First-principles data

With r2SCAN meta-GGA, we obtain for Nb₇P₄ (C2/m) an elastic stiffness C44 of 125 GPa, an elastic stiffness C55 of 115 GPa, an elastic stiffness C66 of 129 GPa, an elastic stiffness C15 of -0.5 GPa, an elastic stiffness C25 of 4.7 GPa and an elastic stiffness C35 of 8.7 GPa.

Experimentally, CeMoO4Cl (Pc) has a volume of 15.71 Å³/atom (297 K, diffraction). Calculations on CeMoO₄Cl (P2₁/c) with r²SCAN+U yield an average volume per atom of 16 Å³/atom.

Calculations on WMo₃Te₂Se₆ (P3m1) with r²SCAN+rVV10 yield an average volume per atom of 22 Å³/atom.

With r²SCAN+rVV10, we obtain for Sr4P2O (P21/m) an electric field gradient V_zz at O of 1.04 ×10²¹ V/m², an asymmetry parameter of the electric field gradient at O of 0.56, a magnitude of the O quadrupole coupling constant of 0.646 MHz and a highest-frequency O NQR line of 0.184 MHz.